crystal & space group & case & theory & remark & result & expt. \\
\hline
tungsten hexachloride & Im-3m & - & rev-vdW-DF2 & - & volume 34.2 Å³ per atom & WCl6 (R-3): volume = 25.50 Å³/atom (diffraction) \\
Ta$_3$NbSe$_{16}$I$_2$ & F222 & - & PET-OMat-S (machine-learned potential) & - & formation energy -0.55 eV per atom & - \\
InAl$_2$AsSb$_2$ & I-4m2 & - & LDA & - & density 4.809 g/cm³; mean distance to the nearest neighbour 2.596 Å; lattice constant a 4.300 Å; lattice constant c 18.20 Å; mean distance from the Al site to its 4 nearest neighbours 2.576 Å & - \\
InAl$_2$Sb$_3$ & P1 & +3% [001] uniaxial strain & PET-OMAD-S (machine-learned potential) & - & volume 31.2 Å³ per atom & - \\
WMo$_2$N$_3$ & P-6m2 & - & PET-MAD-S 1.6 (machine-learned potential) & - & formation energy -0.44 eV per atom & - \\
Mg$_2$ZnO$_3$ & P-3m1 & (0001) biaxial strain, ε$_∥$ = +3%, ε$_⊥$ = 0 & GGA-PBEsol & - & hole mass (harmonic mean over directions) 1.112 m_e; energy relative to the unstrained cell 20.03 meV/atom; mean in-plane stress, positive in tension 10.96 GPa & - \\
H$_2$CdTiO$_4$ & Pm & - & GGA-PBEsol & - & volume 9.4 Å³ per atom & - \\
zinc selenate & Pnma & same cell size and shape as ZnSO$_4$ & GGA-PBE & - & mean distance to the nearest neighbour 1.719 Å; mean distance from the Se site to its 4 nearest neighbours 1.669 Å & - \\
SrHfO3 & Imma & +3% biaxial strain in the (001) plane & WC & - & volume 14.0 Å³ per atom & - \\
Ti3P2S3 & P-62m & - & GGA-PBE & - & lattice constant a 6.793 Å; lattice constant c 3.391 Å; density 3.697 g/cm³; mean distance to the nearest neighbour 2.443 Å; shortest distance from P to its first shell of neighbours 2.684 Å; longest distance from P to its first shell of neighbours 2.684 Å & - \\
InGa$_4$N$_5$ & I-4 & - & GGA-PBEsol & - & mean electron effective mass 0.12 electron masses & - \\
NiAs-type titanium arsenide & - & under biaxial strain of +1.6% in the (0001) plane & PET-MAD-S 1.6 (machine-learned potential) & - & energy relative to the unstrained cell 5.862 meV/atom; mean in-plane stress, positive in tension 3.205 GPa & - \\
ottemannite tin sesquisulfide & Pnma & (010) biaxial strain, ε$_∥$ = +3%, ε$_⊥$ = 0 & LDA & - & hole mass (harmonic mean over directions) 0.837 m_e; energy relative to the unstrained cell 7.946 meV/atom; mean in-plane stress, positive in tension 1.698 GPa & - \\
In3N2As & I-4m2 & - & GGA-PBE & - & bulk modulus 86 GPa & - \\
ZnPb$_3$O$_4$ & P4mm & +1% [100] uniaxial strain & HSE06@PBE & - & calculated smallest direct gap 2.788 eV & - \\
dysprosium dialuminide & Fd-3m & - & CHGNet 0.3.0 (machine-learned potential) & - & shear modulus (Hill average) 11.68 GPa; Young's modulus (Hill average) 33.37 GPa; elastic constant C11 95.22 GPa; elastic constant C12 70.25 GPa; elastic constant C44 11.17 GPa; Poisson's ratio (Hill average) 0.429 & - \\
Sn$_4$C$_3$Ge & P3m1 & under biaxial strain of +0.75% in the (11-20) plane & PW91 & - & volume 19.6 Å³ per atom & - \\
RuNiAl$_2$ & P4/mmm & under biaxial strain of -2% in the (110) plane & GGA-PBEsol & - & lattice constant a 2.960 Å; lattice constant c 5.563 Å; density 7.285 g/cm³; mean distance to the nearest neighbour 2.482 Å; shortest distance from Ni to its first shell of neighbours 2.479 Å; longest distance from Ni to its first shell of neighbours 2.960 Å & - \\
cotunnite-type calcium fluoride & - & under an applied pressure of 2.5 GPa & WC & doubtful: it includes the strain energy of another functional's geometry & enthalpy relative to the fluorite structure 25.64 meV/atom & - \\
InGaS$_2$ & I222 & - & SevenNet-l3i5 (machine-learned potential) & - & lowest optical phonon at the zone centre (negative if imaginary) -76.62 cm⁻¹ & - \\
AlBN$_2$ & Amm2 & under an applied pressure of 1 GPa & HSE & - & calculated smallest direct gap 4.049 eV & - \\
Li$_6$V$_7$O$_{14}$ & P-1 & - & PBE+U & - & lattice constant a 6.633 Å; lattice constant b 6.705 Å; lattice constant c 6.736 Å & - \\
Ga$_3$V$_3$N$_8$ & P-6 & +3% [0001] uniaxial strain & GGA-PBEsol & - & lattice constant a 8.059 Å; lattice constant c 3.231 Å; density 4.332 g/cm³; mean distance to the nearest neighbour 1.792 Å; shortest distance from N to its first shell of neighbours 1.731 Å; longest distance from N to its first shell of neighbours 1.986 Å & - \\
boron nitride & P-6m2 & - & r2SCAN+rVV10 & without LO-TO splitting & highest zone-center phonon frequency 1367 cm⁻¹ & BN (hexagonal, AA' stacking, P63/mmc): highest zone-centre phonon = 1366 cm⁻¹ (Raman spectroscopy) \\